First-principles data

With r2SCAN meta-GGA, we obtain for In3AuBi4 (space group I-42m) a density of 7.732 g/cm³, a mean distance to the nearest neighbour of 2.826 Å, a lattice constant a of 6.566 Å, a lattice constant c of 13.72 Å and a mean distance from the Bi site to its 4 nearest neighbours of 2.888 Å. With r2SCAN meta-GGA, we obtain for Na2Ag2SeTe (space group #187) a density of 5.358 g/cm³, a mean distance to the nearest neighbour of 2.873 Å, a lattice constant a of 4.643 Å, a lattice constant c of 7.775 Å and a mean distance from the Na site to its 12 nearest neighbours of 3.312 Å. Calculations on SrGeBr6 (space group #225) with r2SCAN meta-GGA yield a density of 3.175 g/cm³, a mean distance to the nearest neighbour of 2.552 Å, a lattice constant a of 11.02 Å and a mean distance from the Br site to its first shell of neighbours of 2.484 Å. With r2SCAN meta-GGA, we obtain for ZrTaGa (space group #129) a density of 9.975 g/cm³, a mean distance to the nearest neighbour of 2.789 Å, a lattice constant a of 3.885 Å, a lattice constant c of 7.540 Å and a mean distance from the Zr site to its 9 nearest neighbours of 3.038 Å. Calculations on TaGe (space group #141) with r2SCAN meta-GGA yield a density of 12.76 g/cm³, a mean distance to the nearest neighbour of 2.734 Å, a lattice constant a of 3.867 Å, a lattice constant c of 8.826 Å and a mean distance from the Ge site to its 12 nearest neighbours of 2.867 Å. Calculations on ZrIrCoAl (space group F-43m) (+2.4% biaxial strain in the (001) plane) with r2SCAN meta-GGA yield a density of 9.912 g/cm³, a mean distance to the nearest neighbour of 2.720 Å, a shortest distance from Ir to its first shell of neighbours of 2.720 Å, a longest distance from Ir to its first shell of neighbours of 2.720 Å and a strain normal to the (001) plane of -2.310 %. With r2SCAN meta-GGA, we obtain for Mg3La3Sc3Cd2In (space group Imm2) a density of 4.993 g/cm³, a mean distance to the nearest neighbour of 3.252 Å, a lattice constant a of 5.326 Å, a lattice constant b of 15.98 Å, a lattice constant c of 7.534 Å and a mean distance from In to its 8 nearest neighbours of 3.270 Å. With r2SCAN meta-GGA, we obtain for Ba3MgTe4 (space group #221) a density of 4.830 g/cm³, a mean distance to the nearest neighbour of 3.439 Å, a lattice constant a of 6.879 Å, a mean distance from Ba to its 6 nearest neighbours of 3.439 Å and a mean distance from Mg to its 6 nearest neighbours of 3.439 Å. Calculations on YVO4 (space group #125) with r2SCAN meta-GGA yield a density of 4.820 g/cm³, a mean distance to the nearest neighbour of 1.841 Å, a lattice constant a of 5.442 Å, a lattice constant c of 4.744 Å and a shortest distance from V to another atom of 1.735 Å. Measurements on YVO4 (I41/amd) find a density of 4.23 g/cm³ (single crystal, 300 K). Calculations on AgCu2Sn2 (space group #187) with r2SCAN meta-GGA yield a density of 8.078 g/cm³, a mean distance to the nearest neighbour of 2.614 Å, a lattice constant a of 4.526 Å, a lattice constant c of 5.473 Å and a mean distance from the Ag site to its 11 nearest neighbours of 2.843 Å. With r2SCAN meta-GGA, we obtain for Ag2CuRu (space group #119) a density of 10.36 g/cm³, a mean distance to the nearest neighbour of 2.740 Å, a lattice constant a of 4.088 Å, a lattice constant c of 7.297 Å and a mean distance from the Ru site to its 12 nearest neighbours of 2.790 Å. With DFT (PBEsol), we obtain for hcp Zr a density of 6.744 g/cm³, a mean distance to the nearest neighbour of 3.151 Å, a lattice constant a of 3.184 Å, a lattice constant c of 5.118 Å and a mean distance from Zr to its 12 nearest neighbours of 3.167 Å. Measurements on it find a density of 6.44 g/cm³ (298 K) and a = 3.233, c = 5.146 Å (hcp (alpha), 298 K, synchrotron energy-dispersive XRD). Calculations on CsCl-type KH ((001)-plane biaxial strain: +1.2%) with r2SCAN meta-GGA yield a density of 1.703 g/cm³ and a strain normal to the (001) plane of 0.173 %. Experiment gives unstrained KH (Fm-3m) a density of 1.43 g/cm³ (298 K). Calculations on MgO2 (space group Pa-3) (+1.5% uniaxial strain along [001]) with HSE06 hybrid DFT yield a density of 3.285 g/cm³, a mean distance to the nearest neighbour of 1.667 Å, a shortest distance from Mg to its first shell of neighbours of 2.079 Å, a longest distance from Mg to its first shell of neighbours of 2.108 Å and a mean transverse strain of -0.335 %. Measurements on unstrained MgO2 (Pa-3) find a density of 3.3 g/cm³. Calculations on PbHg2ZnTe4 (space group R3m) with r2SCAN meta-GGA yield a density of 6.758 g/cm³, a mean distance to the nearest neighbour of 2.812 Å, a lattice constant a of 4.570 Å, a lattice constant c of 48.27 Å and a mean distance from the Pb site to its 4 nearest neighbours of 3.157 Å. With r2SCAN meta-GGA, we obtain for MgSe2 (space group #140) a density of 4.815 g/cm³, a mean distance to the nearest neighbour of 2.560 Å, a lattice constant a of 6.027 Å, a lattice constant c of 6.921 Å and a mean distance from the Mg site to its 8 nearest neighbours of 2.900 Å.